Calculated properties

Calculations on Pt1 S1 Te3 Zr1 [Pm, monoclinic] with rVV10 yield a calculated energy gap of 0.00 eV.
Calculations on MgCdH2O2F2 [Pm] with PBEsol+D3(BJ) yield an electron effective mass of 0.43 mₑ.
With HSE06+D3(BJ), we obtain for Hf3 S2 Se3 Te1 [P3m1, trigonal] a calculated energy gap of 0.00 eV.
Calculations on Ag3 Ni2 Rh1 [P4/mmm, tetragonal] with MACE-MPA-0 (machine-learned potential) yield an arithmetic mean of the Voigt and Reuss shear moduli of 47.73 GPa, a Hill-averaged Young's modulus of 126.4 GPa, a single-crystal elastic constant C11 of 206.3 GPa, a single-crystal elastic constant C12 of 63.70 GPa, a single-crystal elastic constant C13 of 99.61 GPa and a single-crystal elastic constant C33 of 146.5 GPa.
Calculations on Fe1 Ni2 S4 [C2/m, monoclinic] with HSE06 (remark: doubtful) yield a magnetic moment per atom of 0.29 μ_B/atom.
With HSE06+D3, we obtain for S2 Sb2 Se1 [R-3m, rhombohedral] ((0001)-plane biaxial strain: -1.5%) a strain perpendicular to the (0001) plane of 1.279 %.
Calculations on In1 Nb1 S4 [P2/c, monoclinic] with r2SCAN yield a volume of 21.7 Å3/atom.
Experimentally, HgS (F-43m) has an optical gap of 0.54 eV (film, absorption edge from transmission and reflection). Calculations on β-mercuric sulfide with HSEsol yield a calculated direct gap E$_g$,dir of 0.328 eV.
With LDA, we obtain for ordered Sn$_{0.2}$Ge$_{0.8}$S$_{0.2}$Se$_{0.8}$ [R3m, rhombohedral] (remark: doubtful: it relaxed to a cell whose proportions differ from the given one's by over 8%) an enthalpy of formation of -0.31 eV per atom.
Calculations on Cu1 Te2 Tl1 [I-42d, tetragonal] ((001)-plane biaxial strain: -1.5%) with HSE06 yield an energy difference ΔE with respect to the unstrained lattice of 2.473 meV atom⁻¹ and an average in-plane normal stress (+ tensile, − compressive) of -0.851 GPa.
Calculations on Ir1 Nb1 Pb1 [F-43m, cubic] with r²SCAN+SOC yield an electron effective mass of 0.27 mₑ.
With PBEsol, we obtain for Au1 V1 [P4/nmm, tetragonal] a DOS near E$_F$ (about ±0.2 eV) of 1.169 states/eV per atom, an average v$_F$ of 2.396 10⁵ m/s, a spin polarization near E$_F$ of 10.73 %, an arithmetic mean of the Voigt and Reuss shear moduli of 44.40 GPa, a Hill-averaged Young's modulus of 123.7 GPa and a single-crystal elastic constant C11 of 218.0 GPa.
Calculations on Ag1 Cu3 La2 [Pmm2, orthorhombic] with LDA yield a calculated energy gap of 0.00 eV.
With r2SCAN, we obtain for BaCdTiSe4 [P4/nbm] a m$_h$* (harmonic average over directions) of 0.755 mₑ.
With LDA, we obtain for ScSi2 [I41/amd] (on the lattice of YSi2) a DOS near E$_F$ (about ±0.2 eV) of 0.505 states/eV per atom.
Calculations on C2 Nb1 Ta2 [R-3m, rhombohedral] with r²SCAN+SOC yield a DOS near E$_F$ (about ±0.2 eV) of 0.296 states/eV per atom.